Computed values

compound  symmetry  theory  cell volume per atom [A^3/atom]  experimental value
β-GaS  P63/mmc  LAK  22.9  volume 21.57 Å³/atom (diffraction)
L12 SnPd3  -  optB86b-vdW  16.1  volume 15.71 Å³/atom (diffraction)
pyrite-type NiS2  #205  vdW-DF3-opt2  14.6  volume 15.24 Å³/atom (135 K, diffraction)
SrGa2O4 (strontium gallium oxide)  #14  HSE06  14.5  volume 14.42 Å³/atom (diffraction)
α-As  -  PBE  22.7  volume 21.33 Å³/atom (78 K, diffraction)
cubic Si3N4  -  r2SCANh  8.2  Si3N4 (P63/m): volume 10.40 Å³/atom (295 K, diffraction)
orthorhombic perovskite PbSrO3  -  AM05  14.8  volume 14.54 Å³/atom (diffraction)
AgNbO3 (silver niobium oxide)  #57  BEEF-vdW  12.9  volume 12.15 Å³/atom (292 K, diffraction)
Sr2SnS3F2  Pnma  OFR2  20.5  volume 20.79 Å³/atom (diffraction)
La-Os compound LaOs2  #194  HSEsol  18.6  LaOs2 (Fd-3m): volume 19.29 Å³/atom (diffraction)
α-alane (AlH3)  -  PBE  8.6  AlH3 (Pnnm): volume 9.52 Å³/atom (293 K, diffraction)
B2 GaRu  #221  r2SCAN+D4  13.4  volume 13.64 Å³/atom (diffraction)
orthorhombic ZnSb  #61  r²SCAN  24.4  volume 24.41 Å³/atom (diffraction)
B1 YS  -  r²SCAN  21.1  volume 20.65 Å³/atom (diffraction)
paraelectric SbSI  #62  r2SCAN+D4  30.6  volume 29.73 Å³/atom (diffraction)
rock-salt SrSe  -  SCAN  30.4  volume 30.23 Å³/atom (diffraction)
LuAu2  I4/mmm  BLYP  21.6  -
LaVO4 (lanthanum vanadium oxide)  #14  r²SCAN  13.9  volume 13.91 Å³/atom (diffraction)
Pd2MnSn  Fm-3m  rVV10  16.9  volume 16.25 Å³/atom (diffraction)
orthorhombic Fe7C3  #62  PBE+D3  8.8  volume 9.31 Å³/atom (diffraction)
EuZn2P2 (europium zinc phosphide)  #164  PBE  19.9  -
Nd2Te3 (neodymium telluride)  #62  PBEsol  31.3  volume 31.72 Å³/atom (153 K, diffraction)
CsCdAuS2 (cesium cadmium gold sulfide)  #67  PBE0  29.5  volume 27.93 Å³/atom (diffraction)
pyrochlore Ti2Y2O7  -  rev-vdW-DF2  11.7  volume 11.70 Å³/atom (293 K, diffraction)
D024 Pd3Ti  #194  MS2  14.6  Pd3Ti (Pm-3m): volume 13.94 Å³/atom (diffraction)
B2 GaRh  #221  PET-MAD (a learned potential that was trained on r2SCAN), at its own relaxed structure and not DFT's  13.5  volume 13.55 Å³/atom (diffraction)
alpha-SbO2  -  vdW-DF-cx  13.1  volume 12.90 Å³/atom (diffraction)
cubic Na2S  -  HSEsol  22.6  volume 23.39 Å³/atom (diffraction)
DyCuGe (dysprosium copper germanide)  #186  r2SCAN+rVV10  18.4  -
Tl2O3  Ia-3  optB88-vdW  15.4  volume 14.65 Å³/atom (diffraction)
alpha′-Ga2S3  #9  HSE06  22.3  volume 21.34 Å³/atom (294 K, diffraction)
alpha-InCl  -  BEEF-vdW  33.8  volume 29.56 Å³/atom (diffraction)